Computed values

crystal & symmetry & case & functional & remark & volume [A^3/atom] & observed \\
\hline
YRu2GaSi & I4mm & - & AM05 & - & 16.8 & - \\
ScGe$_2$SbSe$_5$ & #8 & - & DFT-PBEsol & - & 24.1 & - \\
Hf$_3$Sr$_2$O$_8$ & #12 & - & MACE-MPA-0 (machine-learned potential) & - & 15.4 & - \\
ZrGd$_3$O & #115 & uniaxial [001] strain of -1.5% & DFT-HSE06 & - & 23.8 & - \\
VSc$_3$O$_6$ & #146 & - & DFT-HSE06 & - & 11.2 & - \\
ZnTi$_2$N & #194 & uniaxial [1-100] strain of -2.4% & r2SCAN+rVV10 & - & 12.7 & - \\
NiIr$_5$ & #123 & - & HSEsol & - & 13.2 & - \\
MgBaF$_4$ & #36 & - & DFT-r2SCAN & - & 14.5 & volume 14.50 Å³/atom (200 K, diffraction) \\
GaIn$_5$S$_8$ & #82 & - & DFT-PBEsol & - & 22.8 & - \\
Cu$_4$Rh$_2$La & #139 & - & DFT-PBEsol & - & 14.8 & - \\
NbAgO$_3$ & #99 & - & DFT-r2SCAN & - & 12.5 & NbAgO3 (Pbcm): volume 12.15 Å³/atom (292 K, diffraction) \\
AgLaPbSeTe$_2$ & #63 & - & DFT-PBEsol & - & 28.8 & - \\
MnIrGa & I4mm & - & PET-OMat-S (machine-learned potential) & not the ground state & 13.2 & - \\
MoWV$_2$ & #225 & 1.5 GPa & DFT (LDA) & - & 13.7 & - \\
MoVSi$_2$ & #25 & - & DFT-PBEsol & - & 13.7 & - \\
SnTi$_2$N & #166 & - & mBEEF & - & 14.5 & - \\